First-principles data

Calculations on trigonal AsIn3P2 (space group P-3m1) (-0.5% strain applied along the [0001] axis) with GFN1-xTB (tight binding) yield a volume of 20 Å³/atom.
With OFR2, we obtain for Ga4Al2PSb5 (space group P3m1) a volume of 27 Å³/atom.
With GAM, we obtain for tetragonal Cr2Tl (space group I4/mmm) a volume of 15 Å³/atom.
Calculations on TaMo5 (space group Cmmm) (-1% biaxial strain in the (001) plane) with r2SCAN yield a volume of 16 Å³/atom.
As measured, PdGe (Pnma) has a volume of 15.75 Å³/atom (diffraction). Calculations on PdGe (space group R-3m) with PBEsol yield a volume of 17 Å³/atom.
Experiment gives MoO3 (Pnma) a volume of 12.68 Å³/atom (293 K, diffraction). Calculations on beta-MoO3 (space group P21/c) with HSE06 yield a volume of 14 Å³/atom.
With MACE-MPA-0 (machine-learned potential), we obtain for tetragonal GeMn2Ni (space group P4/mmm) a volume of 12 Å³/atom.
Calculations on orthorhombic PdPtTa2 (space group Cmmm) ((001)-plane biaxial strain: +1%) with r2SCAN yield a volume of 16 Å³/atom.
With rev-vdW-DF2, we obtain for monoclinic AlIn2Sb3 (space group Cm) a volume of 26 Å³/atom.
Calculations on CaPbCdO2ICl (space group Cm) with PBEsol yield a volume of 23 Å³/atom.
With LDA, we obtain for orthorhombic AlInO3 (space group Cmc21) a volume of 12 Å³/atom.
Calculations on monoclinic RuSi (space group C2/m) with vdW-DF-cx yield a volume of 15 Å³/atom.
Calculations on monoclinic SSeSi (space group C2/m) with HSE06+D3 yield a volume of 28 Å³/atom.
In experiments on CuO (C2/c), the volume is 10.13 Å³/atom (diffraction). Calculations on tetragonal CuO (space group P42/mmc) with PBEsol yield a volume of 11 Å³/atom.
In the lab, unstrained InN (P63mc) shows a volume of 15.39 Å³/atom (diffraction). With PET-OMAD-S (machine-learned potential), we obtain for rock-salt InN (-1% strain applied along the [111] axis) a volume of 13 Å³/atom.
Calculations on tetragonal MgNiSc2 (space group P4/mmm) with MACE-MPA-0 (machine-learned potential) yield a volume of 20 Å³/atom.